DFT results

Crystal  Space group  System  measured  Method  Remark  Result
Zn2SeTe  R3m  -  -  Stillinger-Weber (force field)  -  C44 28.30 GPa; polycrystalline Poisson's ratio ν (Hill average) 0.316; vL (polycrystal) 4.722 km/s; speed of sound (shear waves, polycrystal) 2.447 km/s; Debye temperature from elastic constants 276.6 K
PtNiGeSi  Pm  +1.5% uniaxial strain along [010]  -  PBE  -  longest Pt bond length in the first coordination shell 3.051 Å; average lateral strain -0.547 %
Li2BaSrCl6  P4/mmm  -  -  PBE0@PBE  -  calculated band-gap energy 6.4 eV
wurtzite InAs  -  -  InAs (zincblende, F-43m): bulk modulus 57.9 GPa  r2SCAN  -  compression modulus 58 GPa
matlockite-type BaFBr  -  -1.2% strain applied along the [110] axis  -  PBEsol  -  total (electronic + ionic) dielectric constant 9
AgCo  P-6m2, no. 187  fixed RhCo cell  -  PBE  -  DOS near EF (about ±0.2 eV) 1.093 states/eV per atom; Fermi-surface average of vF 3.049 10⁵ m/s; spin polarisation in the vicinity of the Fermi level -71.75 %; largest local magnetic moment (spin contribution) 1.641 Bohr magnetons
Li2ZrTeO6  R3, no. 146  (0001) in-plane biaxial strain of +1.6%, no out-of-plane cell relaxation  -  PBE  -  energy relative to the unstrained structure 4.222 meV atom⁻¹; direction-averaged in-plane stress σip (positive for tension) 4.166 GPa
GaY2BAs4  Pm, no. 6  -  -  PBEsol  -  DOS near EF (about ±0.2 eV) 0.172 states/eV per atom
BC2N  P222_1, no. 17  +2% axial strain along [001] at fixed cross-section  -  PBEsol  -  total (electronic + ionic) dielectric constant 7
cubic Rb2MnF6  -  under biaxial strain of -0.8% in the (111) plane  -  PBEsol  -  calculated band-gap energy 2.6 eV
GeIn3SbS7  P3m1, no. 156  -  -  rVV10  -  formation energy per atom -0.5 eV per atom
rhombohedral BiFeO3  -  P = 8 GPa  BiFeO3 (R3c) at ambient pressure: volume 12.48 Å³/atom (diffraction)  PBE  -  volume 12 A^3/atom
Ni4BiB3O10  Cm, no. 8  -  -  PBE+U  -  volume 11 A^3/atom
In3GaSe4  P3m1, no. 156  under biaxial strain of +2% in the (10-10) plane  -  PBE+D3(BJ)  -  unit-cell parameter c 16.81 Å; crystallographic density Dx 5.240 g/cm³; avg. NN distance rNN 2.616 Å; shortest Ga nearest-neighbour distance 2.531 Å; longest Ga bond length in the first coordination shell 2.637 Å; ε⊥ (normal to the (10-10) plane) -0.913 %
KBiTe2  R-3m  +1.6% biaxial strain in the (0001) plane  -  LDA  doubtful  average ε∞ 12.26; isotropically averaged refractive index n(λ → ∞) 3.501
InGa2AsSb2  Cm  +0.8% uniaxial strain along [100]  -  PBEsol  -  energy relative to the unstrained structure 0.465 meV atom⁻¹; stress along the uniaxial loading direction (positive for tension) 0.701 GPa
Ba2PdO3  Immm, no. 71  (001) in-plane biaxial strain of +3%, no out-of-plane cell relaxation  -  PBEsol  -  calculated band-gap energy 0.0 eV
Ba2BiSbO6  Fm-3m  -  -  r2SCAN  -  calculated band-gap energy 2.2 eV
MnSe2O6  P2_1/c, no. 14  +3% axial strain along [001] at fixed cross-section  -  PBEsol  -  net magnetic moment μ 0.3 μB per atom
corundum-type In2O3  R-3c, no. 167  under biaxial strain of +1% in the (0001) plane  -  PET-OMat-S (machine-learned potential)  -  energy relative to the unstrained structure 2.332 meV atom⁻¹; direction-averaged in-plane stress σip (positive for tension) 2.776 GPa
Al4N3F3  C2, no. 5  under biaxial strain of -2% in the (001) plane  -  PBEsol  -  calculated band-gap energy 2.9 eV
HfZrTi2O8  C222, no. 21  under biaxial strain of +4.5% in the (001) plane  -  PET-MAD-S 1.6 (machine-learned potential)  -  energy relative to the unstrained structure 29.63 meV atom⁻¹; direction-averaged in-plane stress σip (positive for tension) 8.276 GPa
La2TiVO6  Fm-3m, no. 225  -  -  PBEsol  -  DOS near EF (about ±0.2 eV) 0.423 states/eV per atom; spin polarisation in the vicinity of the Fermi level 25.46 %
SnGe7Si4  Cm, no. 8  under biaxial strain of -2.25% in the (010) plane  -  GFN1-xTB (tight binding)  -  energy relative to the unstrained structure 10.30 meV atom⁻¹; direction-averaged in-plane stress σip (positive for tension) -2.966 GPa